First-principles data

DFT (LDA) gives the (11-20) surface of wurtzite AlN in P63mc (4.7 Å film) an E$_{vac}$ − E$_{VBM}$ of 5.59 eV. Experimentally, AlN (P63mc) has an ionisation energy of 9.5 eV (air-exposed epitaxial film, unchanged after sputter and anneal, synchrotron ARUPS).

PBE0@PBE gives the (11$\bar{2}$0) facet of NaSnP in P6$_{3}$mc, hexagonal (7.9 Å film) an E$_{vac}$ − E$_{VBM}$ of 4.34 eV.

DFT-PBEsol gives a 2D form of MnNiCl$_{4}$ an E$_{vac}$ − E$_{VBM}$ of 5.95 eV.

revTPSS predicts that the (010) facet of yttrium tantalate in P2$_{1}$/c, monoclinic (9.9 Å film) has an E$_{vac}$ − E$_{VBM}$ of 7.36 eV.

PBEsol+D3(BJ) gives As1 Br1 Zn2(11-20) surface in R3m, #160 (4.1-Å-thick slab) an E$_{vac}$ − E$_{VBM}$ of 5.63 eV.

HSE06+D3(BJ) predicts that the (11$\bar{2}$0) facet of ordered Mg$_{0.5}$Zn$_{0.5}$O in P3m1, trigonal (6.6 Å film) has an E$_{vac}$ − E$_{VBM}$ of 6.95 eV.

MS2 predicts that the (110) surface of rock-salt NaCl in Fm-3m (16.1 Å film) has an E$_{vac}$ − E$_{VBM}$ of 6.51 eV. Experiment gives NaCl (Fm-3m) an ionisation energy of 9 eV.

PW91 predicts that the (001) facet of alpha-PbO2-type stannic oxide in Pbcn, orthorhombic (10.6 Å film) has an E$_{vac}$ − E$_{VBM}$ of 7.37 eV. Experimentally, SnO2 (rutile, P42/mnm) has an ionisation energy of 8.5 eV.

DFT (LDA) predicts that a 2D form of arsenic(III) selenide in P2$_{1}$/c, monoclinic (1 layer) has an E$_{vac}$ − E$_{VBM}$ of 5.45 eV.

DFT-PBE gives the (0001) facet of phenacite-type germanium(IV) nitride (4.7 Å film) an E$_{vac}$ − E$_{VBM}$ of 6.10 eV.

DFT-PBE predicts that a 2D form of WMoSTe$_{3}$ in C2/m, monoclinic (1 layer) (remark: doubtful) has an E$_{vac}$ − E$_{VBM}$ of 4.56 eV.

DFT-PBE predicts that the (100) facet of zinc tin nitride in Pca2$_{1}$, orthorhombic (11.8 Å film) has an E$_{vac}$ − E$_{VBM}$ of 5.00 eV.

HSEsol predicts that a 2D form of 2H-tin(IV) sulfide (2 layers) has an E$_{vac}$ − E$_{VBM}$ of 7.35 eV. In the lab, SnS2 (P-3m1) shows an ionisation energy of 6.44 eV (single crystal, 300 K, slight surface contamination, possible band bending, XPS).

DFT-PBEsol predicts that the (010) surface of GeSiO4 in P21/c (8.6 Å film) has an E$_{vac}$ − E$_{VBM}$ of 8.45 eV.

revTPSS predicts that the (11$\bar{2}$0) facet of Si$_{3}$Ge$_{2}$Sn in P3m1, trigonal (8.1 Å film, hydrogen-capped) has an E$_{vac}$ − E$_{VBM}$ of 4.65 eV.

DFT-PBEsol predicts that the (11$\bar{2}$0) facet of GaAlNAs in P3m1, trigonal (7.0 Å film) has an E$_{vac}$ − E$_{VBM}$ of 4.90 eV.

PBE0@PBE gives the (100) facet of K$_{2}$PtH$_{4}$ in I4/mmm, tetragonal (5.7 Å film) an E$_{vac}$ − E$_{VBM}$ of 6.20 eV.

PBE+D3(BJ) predicts that the (010) facet of InGa$_{2}$Sb$_{3}$ in Imm2, orthorhombic (13.5 Å film) has an E$_{vac}$ − E$_{VBM}$ of 4.47 eV.

DFT-PBEsol predicts that the (110) facet of indium(III) antimonide (6.9 Å film) has an E$_{vac}$ − E$_{VBM}$ of 4.60 eV. As measured, it has an ionisation energy of 4.77 eV (single crystal, (110) face, photoelectric threshold).

DFT (LDA) predicts that the (0001) facet of yttrium(III) oxide in R$\bar{3}$c, rhombohedral (5.1 Å film) has an E$_{vac}$ − E$_{VBM}$ of 3.55 eV.

DFT-PBEsol predicts that the (11$\bar{2}$0) facet of ordered Ge$_{0.25}$Si$_{0.75}$ in P3m1, trigonal (3.9 Å film, hydrogen-capped) has an E$_{vac}$ − E$_{VBM}$ of 5.56 eV.

hybrid DFT (HSE06) predicts that the (100) facet of rutile titania in P4$_{2}$/mnm, tetragonal (13.9 Å film) has an E$_{vac}$ − E$_{VBM}$ of 8.60 eV. Experiment gives TiO2 (P42/mnm) an ionisation energy of 7.36 eV (single crystal, (001) face, photoelectron spectroscopy).

DFT-PBEsol predicts that a 2D form of In$_{2}$GaSe$_{2}$S (remark: doubtful) has an E$_{vac}$ − E$_{VBM}$ of 5.95 eV.

HSE06@PBE gives the (111) facet of antifluorite potassium selenide in Fm$\bar{3}$m, cubic (8.6 Å film) an E$_{vac}$ − E$_{VBM}$ of 4.02 eV.

DFT-PBEsol predicts that the (11$\bar{2}$0) facet of ordered ZnSe$_{0.2}$Te$_{0.8}$ in R3m, rhombohedral (6.4 Å film) has an E$_{vac}$ − E$_{VBM}$ of 5.29 eV.

DFT-PBEsol predicts that the (110) facet of Pb$_{2}$Sn$_{4}$Se$_{3}$Te$_{3}$ in P2/m, monoclinic (11.3 Å film) has an E$_{vac}$ − E$_{VBM}$ of 4.56 eV.

PBE+D3(BJ) predicts that a sheet of Hf2ZrS6 in C2/m (2 layers) has an E$_{vac}$ − E$_{VBM}$ of 6.35 eV.

DFT-PBE predicts that the (001) facet of germanium (13.0 Å film, hydrogen-capped) has an E$_{vac}$ − E$_{VBM}$ of 4.64 eV.

DFT (LDA) gives a sheet of α-PbO in P4/nmm (4 layers) an E$_{vac}$ − E$_{VBM}$ of 4.45 eV.

PBE+D3(BJ) predicts that a 2D form of zirconium diselenide in P6$_{3}$/mmc, hexagonal (3 layers) has an E$_{vac}$ − E$_{VBM}$ of 5.81 eV. Experimentally, ZrSe2 (P-3m1) has an ionisation energy of 6.12 eV (single crystal, (001) face, photoemission).

revPBE predicts that the (110) facet of c-boron phosphide (11.2 Å film) has an E$_{vac}$ − E$_{VBM}$ of 5.47 eV.

vdW-DF-cx gives the (110) surface of Y2Sc3N5 in I4/mmm (4.7 Å film) an E$_{vac}$ − E$_{VBM}$ of 2.82 eV.